First-principles data

zinc-blende mercury selenide (#216)
functional: PET-MAD-S 1.6 (machine-learned potential)
atomic volume: 29.8 Å³/atom
experiment: volume = 28.15 Å³/atom (diffraction)

Hf₂Sn₃S₂Se₈ (#156), (0001) plane strained biaxially by +4.5%
functional: PET-MAD-S 1.6+D3(BJ) (machine-learned potential)
atomic volume: 26.5 Å³/atom

chalcopyrite cadmium tin arsenide, +2% axial strain in the [100] direction
functional: r2SCAN
atomic volume: 28.6 Å³/atom

Ca2CuO3 (Immm), at 20 GPa
functional: HSE06
atomic volume: 10.9 Å³/atom
experiment: Ca2CuO3 (Immm) at ambient pressure: volume = 12.56 Å³/atom (diffraction)